First-principles data

rhombohedral K2ZnC2O6 (space group R-3m)
functional: GGA-PBEsol
ρ_calc: 3.326 g/cm^3
average nearest-neighbour interatomic distance: 1.627 angstrom
a-axis length: 5.141 angstrom
c-axis length: 17.25 angstrom
Zn-site bond length averaged over the 6 nearest neighbours: 2.100 angstrom

rhombohedral Hf8O13 (space group R-3)
functional: GGA-PBE
V/N: 14 Å3/atom

trigonal ordered CuIn0.5Al0.5O2 (space group P-3m1), +3% equibiaxial strain in (10-10)
functional: HSE
computed energy gap: 1.8 eV

trigonal ordered VSnS3.5Se0.5 (space group P3m1), uniaxially strained by +2% along [11-20], zero transverse strain
functional: PBE+D3(BJ)
magnetic moment per atom: 0.2 μB per atom

orthorhombic TaNbO5 (space group Pmm2), ε_biax = +2% in the (001) plane, all other strains zero
functional: GGA-PBE
average nearest-neighbour interatomic distance: 1.950 angstrom
smallest first-neighbour distance of oxygen: 1.886 angstrom
maximum distance from O to its first-shell neighbors: 2.112 angstrom

tetragonal RuNiAl2 (space group P4/mmm)
functional: GGA-PBEsol
lowest Γ-point phonon frequency excluding acoustic modes (imaginary reported as negative): 166.9 cm^-1

ellisite (Tl3AsS3)
functional: PET-OMat-S (machine-learned potential)
V/N: 29 Å3/atom
measured: volume 26.41 Å³/atom (diffraction)

orthorhombic TiSn3O8 (space group Immm)
functional: GLLB-SC
directionally averaged hole effective mass (harmonic mean): 2.046 m_0

orthorhombic SnGe2N4 (space group Imma), ε_biax = +2% in the (001) plane, all other strains zero
functional: HSE06@PBE
computed energy gap: 1.4 eV

cubic SnBi (space group Fm-3m)
functional: PET-OMat-S (machine-learned potential)
GH: 14.83 GPa
E_VRH: 40.40 GPa
stiffness matrix element C11: 99.51 GPa
stiffness matrix element C12: 23.47 GPa
stiffness matrix element C44: 6.93 GPa
Poisson's ratio (Voigt–Reuss–Hill average): 0.362

cubic TaSi (space group Fm-3m)
functional: r²SCAN
computed energy gap: 0.0 eV

fluorite magnesium fluoride, uniaxially strained by -1% along [110]
functional: rSCAN
V/N: 10 Å3/atom
measured: unstrained MgF2 (P42/mnm): volume 10.88 Å³/atom (diffraction)